vdW-DF-cx predicts that Ag<sub>2</sub>Cd(100) (space group Immm, orthorhombic) (d<sub>slab</sub> = 9.1 Å) has an average DOS within approximately ±0.2 eV of the Fermi level of 0.352 states/eV per atom.
BLYP gives a freestanding sheet of PbSnO<sub>2</sub> (remark: doubtful) an electron affinity χ of 1.20 eV.
revPBE+D3(BJ) predicts that the (110) surface of zinc-blende ZnSe (space group F-43m) (8.0 Å film) has an electron affinity χ of 3.52 eV. When it is measured, the electron affinity is 4.12 eV ((110) face, photoemission ionisation energy minus band gap).
DFT-PBE predicts that a slab model of the (100) surface of Ga<sub>2</sub>Al<sub>3</sub>As<sub>5</sub> (slab thickness ca. 8 Å, Miller indices {110} in the underlying cubic lattice, P substitution at the outermost As positions) has an average nearest-neighbor distance of 2.394 Å, a distance between the outermost atomic planes of 6.304 Å and a distance from a substituted site to the nearest host atom in the film of 2.366 Å.
DFT-PBEsol gives V substituting for Ti in anatase TiO2 (space group I41/amd) (under +0.75% of biaxial strain in the (001) plane, 25% V) a unit-cell parameter a of 3.801 Å, a c lattice constant of 9.381 Å, a mean dopant-site bond length (CN = 6) of 1.928 Å and a lattice volume change on a per-atom basis of -1.046 %.
EAM (force field) predicts that Cu<sub>2</sub>Al<sub>3</sub>(001) (space group Immm, orthorhombic) (d<sub>slab</sub> = 6.9 Å) has an E<sub>surf</sub> of 1.35 J/m².
DFT (r2SCAN) gives the (111) surface of Ba (space group Fm-3m) (7.1 Å film) a vacuum work function of 2.27 eV. As measured, Ba (Im-3m) has a work function of 2.5 eV (approximate value, photoelectric).
DFT-PBE predicts that Hf<sub>4</sub>AuCu(100) (space group C2/m, monoclinic) (d<sub>slab</sub> = 11.4 Å) has an average DOS within approximately ±0.2 eV of the Fermi level of 1.605 states/eV per atom.
DFT-PBE gives In(111) (space group Im-3m, cubic) (d<sub>slab</sub> = 14.3 Å) an average nearest-neighbor distance of 3.221 Å, a distance between the top and bottom atomic planes of the slab of 12.68 Å and a smallest interatomic separation of 3.169 Å.
HSE06@PBE gives a freestanding sheet of 1T-SnSSe (3L) (remark: doubtful) an ionization potential of 6.83 eV.
DFT-PBEsol gives rutile VO2 (space group P42/mnm) an average DOS within approximately ±0.4 eV of the Fermi level of 0.543 states/eV per atom, a spin polarization near E<sub>F</sub> of 70.32 % and a largest atomic spin magnetic moment of 1.016 μ_B.
PBE+D3 predicts that zinc-blende BeS has a calculated E<sub>gap</sub> of 3.15 eV. In experiments on it, the band gap is 5.5 eV.
DFT-PBE predicts that a freestanding sheet of InSbTe<sub>3</sub> (remark: doubtful) has an electron affinity χ of 4.87 eV.
DFT (r2SCAN) gives a bismuth-for-tin substitution in SnSb<sub>2</sub>Se<sub>2</sub>Te<sub>2</sub> (space group R-3m, rhombohedral) (substitution level 1/4) a unit-cell parameter a of 4.284 Å, a c lattice constant of 38.22 Å, a mean dopant-site bond length (CN = 6) of 2.971 Å and a lattice volume change on a per-atom basis of 1.011 %.
Stillinger-Weber (force field) predicts that cubic ZnS has a volume of 19.7 A^3/atom. Experiment gives ZnS (F-43m) a volume of 19.78 Å³/atom (diffraction).
DFT (r2SCAN) gives Ca<sub>2</sub>PI(11-20) (space group R-3m, rhombohedral) (d<sub>slab</sub> = 4.3 Å) an electron affinity χ of 2.07 eV.
DFT (r2SCAN) predicts that ZrRe2 (space group P63/mmc) (remark: doubtful: the average over energy may be far from the value at the Fermi level itself, and can even change the other way) has an average DOS within approximately ±0.4 eV of the Fermi level of 0.851 states/eV per atom.
DFT-PBEsol gives Mg substituting for In in PtIn2 (space group Fm-3m) (6.25% Mg) a unit-cell parameter a of 6.353 Å, a mean dopant-site bond length (CN = 4) of 2.760 Å and a lattice volume change on a per-atom basis of -0.338 %.
DFT-PBE gives Ta<sub>2</sub>VW<sub>3</sub>(010) (space group Cmmm, orthorhombic) (d<sub>slab</sub> = 6.8 Å) an average DOS within approximately ±0.2 eV of the Fermi level of 0.930 states/eV per atom.
DFT-PBEsol gives the (10-10) surface of CuSe (space group P63/mmc) (13.4 Å film) a calculated E<sub>gap</sub> of 0.00 eV.
r2SCAN+D3(BJ) gives Mo2SSe3 (space group P2/m) an average interlayer spacing of 6.434 Å.
DFT (r2SCAN) gives a boron-for-silicon substitution in Si<sub>4</sub>C<sub>3</sub>Ge (space group P-43m, cubic) (substitution level 1/32) a substitution energy of 1.66 eV.
DFT-PBEsol predicts that a neutral vacancy on the phosphorus sublattice (site 6 of 7) in GaAl<sub>6</sub>P<sub>7</sub> (space group Cm, monoclinic) (cell size N<sub>atoms</sub> = 42) has a total magnetization of the cell of 1 μ_B and a largest atomic spin magnetic moment of 0.093 μ_B.
DFT-PBE predicts that TaN (space group P63/mmc) has a unit-cell parameter a of 2.920 Å, a c lattice constant of 5.918 Å, a density ρ of 14.82 g/cc, an average nearest-neighbor distance of 2.243 Å and a smallest interatomic separation of 2.243 Å. Experimentally, it has a = 3.048, c = 4.918 Å (diffraction). Experimentally, TaN (hexagonal) has a density of 14.34 g/cm³ (X-ray).